First-principles data

Within hybrid DFT (HSE06), MnRh₂WO₈ in P2/m, monoclinic is found to have a theoretical bandgap energy of 0.00 eV.
Ga₄NP₂As in P3m1, trigonal (P3m1 ordering, 40% unlike pairs) was studied in DFT (r2SCAN), where its energy difference ΔE with respect to the P3m1 arrangement having 20% dissimilar-atom pairs equals -1.367 meV/atom.
LaAlF₆ in Fm-3m, cubic (uniaxial [110] strain of -2%) was studied in hybrid DFT (HSE06), where its cell volume per atom equals 17.7 Å³ per atom.
Within PET-MAD-S 1.6 (machine-learned potential), ZnTiPt₆ in P4/mmm, tetragonal is found to have a cell volume per atom of 14.9 Å³ per atom.
Within mTASK, Be2BO3H in R-3c (+3% biaxial strain in the (0001) plane) is found to have a mh* (harmonic average over directions) of 1.742 m0.
Within DFT (PBEsol), Ir₂TiGa in Fm-3m, cubic is found to have a density of states N(E) averaged over approximately EF ± 0.2 eV of 1.315 states/eV per atom and an avg. Fermi velocity vF of 1.877 10⁵ m/s.
Ga₅Bi₂AsSb₂ in I-4m2, tetragonal was studied in revTPSS, where its theoretical bandgap energy equals 0.00 eV.
Within DFT (r2SCAN), PdCu4Mg3Zn in Fmm2 is found to have a cell volume per atom of 14.3 Å³ per atom.
SiGe₄ in R-3m, rhombohedral (P = 3 GPa) was studied in GW (G₀W₀@HSE06), where its theoretical minimum direct band gap equals 1.346 eV. In the lab, Si0.2Ge0.8 (hexagonal (lonsdaleite, 2H) random alloy, P63/mmc) shows a band gap of 0.57 eV (nanostructure, 4 K, photoluminescence).
Co₂Cu₄AgNi in Pmm2, orthorhombic was studied in EAM (force field), where its cell volume per atom equals 12.4 Å³ per atom.
Within PBE0, CdSnZn2Te4 in I-4 is found to have a theoretical minimum direct band gap of 2.388 eV and a median optical transition energy of 4.700 eV.
Nb₂VSe₄Te₂ in P3m1, trigonal was studied in rev-vdW-DF2, where its ΔEf equals -0.66 eV atom⁻¹.